| Formula | Space group | Case | Method | Formation enthalpy [eV per atom] | measured |
|---|---|---|---|---|---|
| TlSn₂AsTe₂ | P-3m1 | - | r2SCAN+rVV10 | -0.21 | - |
| Ag3Sn | Fm-3m | - | r²SCAN | 0.06 | Ag3Sn (Pmmn): formation enthalpy = -18.8 kJ/mol (extrapolated from measurements at 327 to 427 K, at 298 K, by electromotive force measurements) |
| ZnIn₂SiAs₄ | I-4 | - | HSE06 | -0.29 | - |
| Ni₂O₃ | P2₁/m | - | r2SCAN+U | -0.85 | Ni2O3 (phase not stated): formation enthalpy = -489.5 kJ/mol |
| KFeSiO₄ | Pna2₁ | - | r2SCAN+U+rVV10 | -2.41 | - |
| VGe | Pnma | - | r²SCAN | -0.19 | - |
| Sc₃MgZr₄CrTc₁₅ | P3m1 | - | r²SCAN | -0.28 | - |
| HfZrAl₆ | P4/mmm | - | PBEsol | -0.44 | - |
| zinc-blende ZnS | F-43m | spin polarization neglected | r2SCAN+rVV10 | -0.97 | ZnS (sphalerite, F-43m): formation enthalpy = -204.1 kJ/mol (298.15 K) |
| Ag₂Zn₂GeSiTe₆ | P1 | - | r²SCAN | -0.17 | - |
| BaSr₃Sc₂Ga₂O₁₀ | Ama2 | - | r²SCAN | -3.04 | - |
| Mg₃Rh₄Al | Im-3m | - | PBEsol | -0.59 | - |